| Crystal | Space group | System | measured | Method | Calculated band gap [eV] |
|---|---|---|---|---|---|
| titanium zinc nitride (Ti6Zn2N) | P-3m1 | nonmagnetic calculation | - | r²SCAN | 0.0 |
| CaSnO3 | Cmcm | - | CaSnO3 (Pnma): band gap = 4.6 eV (powder, diffuse reflectance) | HSE06 | 4.3 |
| SrTe2 | I4/mcm | - | - | r2SCAN+rVV10 | 0.5 |
| lanthanum vanadium oxide (LaVO4) | I41/a | - | LaVO4 (P21/c): optical gap = 3.4 eV (roughly, from a Tauc plot that assumes an indirect gap, at room temperature, by diffuse reflectance, on a polycrystal) | HSE06 | 4.8 |